Computed values

Formula  Space group  Case  Functional  Remark  Heat of formation [eV atom⁻¹]  expt.
HgSnSeTe  No. 123  -  PET-OMat-S (machine-learned potential)  doubtful: it includes the strain energy of another functional's geometry  -0.2  -
rhodium germanide  No. 62  -  PBEsol  -  -0.6  formation enthalpy = -113.8 kJ/mol, or -0.5897 eV/atom (direct synthesis calorimetry)
TaNbInC  P-3m1  -  MACE-MPA-0 (machine-learned potential)  -  -0.4  -
In4NPAs2  No. 156  -  AM05  doubtful: it includes the strain energy of another functional's geometry  0.0  -
PbSnZnSe3  P3m1  -  HSE06  -  -0.5  -
MgZrPdZn  No. 216  -  MS-B86bl  -  -0.5  -
Ba3Ag2Sb4  No. 12  -  HSE06  -  -0.8  -
InGa3PAs3  No. 156  -  LDA  doubtful: it includes the strain energy of another functional's geometry  -0.3  -
sodium hexafluorotantalate  No. 166  -  HSE06  -  -3.2  -
Zr4AuCu  I422  -  LDA  doubtful: it includes the strain energy of another functional's geometry  -0.3  -
Hf3TaBi2As2  No. 156  -  PBEsol  -  -0.5  -
Hf4Nb4Mo  No. 139  -  PET-OMat-S (machine-learned potential)  -  0.0  -
Ca3Sc3Si2TaO14  P321  -  rSCAN  doubtful: it includes the strain energy of another functional's geometry  -3.5  -
Ni4Cu5Sn3  No. 156  -  r2SCAN  -  0.0  -
MgNb2O5  Cmcm  -  r2SCAN  -  -2.8  -
eta-AuSn4  No. 68  starting from the Aba2 structure  r2SCAN  -  0.0  AuSn4 (Aea2): formation enthalpy = -39.5 kJ/mol (by solution calorimetry)